DFT results

rev-vdW-DF2 run on NaSrAs (P-62m) finished: computed energy gap = 0.80 eV
WC run on CaNi2Si2 (I4/mmm) finished: computed energy gap = 0.00 eV
SCAN run on HfTi3Ni4Sn4 (P-43m, cubic) finished: computed energy gap = 0.52 eV
DFT (PBE) run on AlB2-type YB2 (P6/mmm, hexagonal), biaxially strained by -0.75% in the (10-10) plane finished: computed energy gap = 0.00 eV; vs measured: unstrained YB2 (P6/mmm): band gap 0 eV (metallic, no gap)
hybrid DFT (HSE06) run on alpha-AlF3 (R-3c, rhombohedral) finished: computed energy gap = 10.31 eV; vs measured: band gap 11.0 eV (approximate value)
GW (G0W0@LDA) run on Li3Sb (Fm-3m, cubic), applied [001]–[110] shear of +3.6% finished: computed energy gap = 1.21 eV; vs measured: unstrained Li3Sb (β, Fm-3m): band gap 1.25 eV
GLLB-SC run on diamond (C), under 4 GPa pressure finished: computed energy gap = 5.41 eV; vs measured: C (diamond, Fd-3m) at ambient pressure: band gap 5.5 eV (300 K)
HSE06@PBE run on alpha-quartz SiO2 (P3121), +1.2% biaxial strain in the (0001) plane finished: computed energy gap = 7.61 eV; vs measured: unstrained SiO2 (quartz, P3121): band gap 9.0 eV (approximate)
SCAN run on ScCu (Pm-3m, cubic), lattice parameters set to ScAu values finished: computed energy gap = 0.00 eV; vs measured: unstrained ScCu (CsCl type, Pm-3m): band gap 0 eV (a metal, no gap)
r2SCAN0 run on TiSiC2 (R3m, rhombohedral), uniaxial [1-100] strain of +2% finished: computed energy gap = 2.82 eV
PBE0 run on Al2PAs (R3m, rhombohedral) finished: computed energy gap = 2.64 eV
GW (G0W0@PBE) run on antifluorite K2S finished: computed energy gap = 4.06 eV
DFT (LDA) run on VMoN2 (P-6m2, hexagonal) finished: computed energy gap = 0.00 eV
r2SCAN+D3(BJ) run on half-Heusler LiZnP, uniaxial [001] strain of -1% finished: computed energy gap = 1.43 eV; vs measured: unstrained LiZnP (F-43m): band gap 2.04 eV (optical measurement at room temperature)
hybrid DFT (HSE06) run on B2NAs (P-4m2, tetragonal) finished: computed energy gap = 0.77 eV
GW (G0W0@PBE) run on hexagonal Li3P (P63/mmc, hexagonal), biaxially strained by +0.5% in the (11-20) plane finished: computed energy gap = 1.45 eV
GW (G0W0@PBE) run on zinc-blende AlAs (F-43m), -3% uniaxial strain along [111], other dimensions held finished: computed energy gap = 1.81 eV; vs measured: unstrained AlAs (cubic, F-43m): band gap 2.16 eV (indirect)
hybrid DFT (HSE06) run on cubic Li2S, under 1.5 GPa pressure finished: computed energy gap = 4.33 eV
DFT (r2SCAN) run on fluorite-type AuGa2, uniaxial [001] strain of -2.4% finished: computed energy gap = 0.00 eV; vs measured: unstrained AuGa2 (CaF2 type, Fm-3m): band gap 0 eV (a metal, no gap)
DFT (PBE) run on Hg2STe (P3m1, trigonal) finished: computed energy gap = 0.00 eV
DFT (PBEsol) run on Li2PdH2 (I4/mmm, tetragonal) finished: computed energy gap = 0.00 eV
HSE06@PBE run on Li2CaPbO4 (I-42m, tetragonal), lattice parameters set to Li2CaGeO4 values finished: computed energy gap = 3.22 eV
DFT (LDA) run on NiWMoAl (F-43m, cubic), lattice parameters set to TiWMoAl values finished: computed energy gap = 0.00 eV
DFT (r2SCAN) run on hexagonal NbB2, biaxially strained by -1% in the (11-20) plane finished: computed energy gap = 0.00 eV; vs measured: unstrained NbB2 (P6/mmm): band gap 0 eV (a metal, no gap)